At the PET-MAD-S 1.6 (machine-learned potential) level, Ga2Al2NP3 (Fmm2) shows an average volume per atom of 17.5 Å^3/atom. At the PET-OMAD-S (machine-learned potential) level, AgTlTe (Pnma) (-0.8% biaxial strain in the (001) plane) shows an average volume per atom of 26.8 Å^3/atom. When unstrained AgTlTe (Pnma) is measured, the volume is 27.63 Å³/atom (diffraction). At the Tersoff (force field) level, Ge4Si (Imma) (-3% biaxial strain in the (001) plane) shows an average volume per atom of 21.2 Å^3/atom. According to GGA-PBE, HfTaN2 (P-6m2) has an average volume per atom of 11.0 Å^3/atom. According to MACE-MPA-0 (machine-learned potential), GeSb2Te4 (I-4m2) (at 1 GPa) has an average volume per atom of 31.3 Å^3/atom. At the MS2 level, Au (Im-3m) shows an average volume per atom of 17.0 Å^3/atom. In the lab, Au (Fm-3m) shows a volume of 16.88 Å³/atom (293 K, diffraction). According to GGA-PBEsol, AgLiCuS$_{2}$ (#119) (at 2 GPa) has an average volume per atom of 15.1 Å^3/atom. At the GGA-PBE level, MgZn$_{3}$O$_{4}$ (#156) (under biaxial strain of -3% in the (0001) plane) shows an average volume per atom of 11.9 Å^3/atom. At the GGA-PBE level, Ca2CuB2O6 (R-3m) (at 12 GPa) shows an average volume per atom of 10.0 Å^3/atom. At the GGA-PBEsol level, PbMgSeTe (#156) (at 1.5 GPa) shows an average volume per atom of 32.7 Å^3/atom. At the GGA-PBEsol level, Ti3MoN2 (Imm2) (-3% biaxial strain in the (100) plane) shows an average volume per atom of 11.8 Å^3/atom. According to PET-MAD-S 1.6 (machine-learned potential), Al3P2As (P3m1) (+0.75% biaxial strain in the (10-10) plane) has an average volume per atom of 21.5 Å^3/atom. According to r2SCAN meta-GGA, RbFeCl3 (P63/mmc) (+1% biaxial strain in the (0001) plane) has an average volume per atom of 26.2 Å^3/atom. According to GGA-PBE, KMnP (#129) (under biaxial strain of +1.5% in the (001) plane) (remark: not the ground state) has an average volume per atom of 26.1 Å^3/atom. Measurements on unstrained KMnP (P4/nmm) find a volume of 23.36 Å³/atom (diffraction). According to r2SCAN meta-GGA, vacancy-ordered double perovskite caesium hexachloromolybdate(IV) has an average volume per atom of 30.8 Å^3/atom. As measured, Cs2MoCl6 (Fm-3m) has a volume of 29.58 Å³/atom (293 K, diffraction). At the GGA-PBEsol level, K$_{2}$CaTiO$_{4}$ (#25) shows an average volume per atom of 13.9 Å^3/atom. At the GGA-PBEsol level, Sr$_{2}$TiNbO$_{6}$ (#123) (under biaxial strain of -1.6% in the (110) plane) shows an average volume per atom of 12.2 Å^3/atom. At the MACE-MPA-0 (machine-learned potential) level, Cu$_{2}$TlSe$_{2}$ (#139) shows an average volume per atom of 21.7 Å^3/atom. At the GGA-PBEsol level, Mn$_{3}$SnC (#221) (under biaxial strain of -2.4% in the (111) plane) shows an average volume per atom of 11.0 Å^3/atom. At the GGA-PBEsol level, stage-1 LiC$_{6}$ (under biaxial strain of -3% in the (0001) plane) shows an average volume per atom of 7.9 Å^3/atom. At the PET-OMat-S+D3(BJ) (machine-learned potential) level, Bi$_{3}$SbSe$_{3}$Te$_{3}$ (#160) shows an average volume per atom of 30.5 Å^3/atom. According to MACE-MPA-0 (machine-learned potential), WPtSi (#63) (remark: doubtful: it relaxed to a cell whose proportions differ from the given one's by over 8%) has an average volume per atom of 15.0 Å^3/atom. According to GGA-PBE, LaYTi$_{2}$O$_{6}$ (#155) (at 8 GPa) has an average volume per atom of 11.7 Å^3/atom. According to PBE+U, Sr$_{4}$MnTaO$_{8}$ (#65) has an average volume per atom of 14.6 Å^3/atom.